First-principles data

Task: estimate the DFT (LDA) result for CoIn3 in P4_2/mnm.
Answer: E_f -0.11 eV atom⁻¹

Task: estimate the PET-MAD-S 1.6 (machine-learned potential) result for Al2PSb in R3m.
Answer: volume per atom 24.8 Å3/atom

Q: What does PET-OMat-S (machine-learned potential) give for an atomically thin sheet of GaS (+1.2% in-plane biaxial strain)?
A: The strain energy per atom is 2.512 meV per atom and the mean in-plane stress (σ_xx + σ_yy)/2 (negative in compression) is 1.142 N/m.

In experiments on unstrained CsCu2Br3 (Cmcm), the optical gap is 3.89 eV (powder, photoluminescence excitation peak at room temperature).
Q: What does PBE+D3(BJ) give for CsCu2Br3 in Cmcm (uniaxial strain ∥ [010]: +1%)?
A: The calculated smallest direct gap is 1.480 eV.

Task: estimate the DFT-PBE result for Al4P3Bi in Amm2.
Answer: mass density 3.627 g/cc, mean nearest-neighbour (NN) spacing 2.433 Å, unit-cell parameter a 4.037 Å, b-axis length 8.108 Å, cell length c 11.46 Å and ⟨d_NN⟩ (Bi site, 4-fold coordination) 2.638 Å

Q: What does rev-vdW-DF2 give for IF3 in Cmc21?
A: The unit-cell parameter a is 5.309 Å, the b-axis length is 7.799 Å, the cell length c is 6.838 Å, the mass density is 4.314 g/cc, the mean nearest-neighbour (NN) spacing is 2.016 Å and the minimum distance from F to its nearest neighbors is 1.945 Å.

Q: What does DFT-PBE give for an atomically thin sheet of SnBiInTe4 (+0.75% in-plane biaxial strain)?
A: The CBM effective mass is 0.27 mₑ.

In the lab, unstrained Mg2Sn (antifluorite, Fm-3m) shows a highest zone-centre phonon of 221 cm⁻¹ (ceramic, 300 K, Raman spectroscopy).
Q: What does DFT-r2SCAN give for antifluorite Mg2Sn in Fm-3m (+4.5% shear strain between [001] and [110]) (remark: without LO-TO splitting)?
A: The ω_max(Γ) is 232 1/cm.

Q: What does rev-vdW-DF2 give for S in P3221?
A: The hole effective mass m_h* harmonically averaged over directions is 1.530 mₑ.

Measurements on unstrained Al2O3 (corundum, R-3c) find a highest zone-centre phonon of 751 cm⁻¹ (ceramic, Raman backscattering).
Q: What does DFT-PBE give for theta-Al2O3 ([001]–[010] shear strain: +2.25%) (remark: without LO-TO splitting)?
A: The ω_max(Γ) is 803 1/cm.

Task: estimate the PET-OMat-S (machine-learned potential) result for AuIn in Fm-3m.
Answer: energy relative to the P4/mmm phase -57.46 meV per atom

Task: estimate the PET-OMat-S (machine-learned potential) result for Ga2TeS in R-3m.
Answer: lowest q = 0 optical phonon frequency ν_opt (minus sign if imaginary) 42.06 1/cm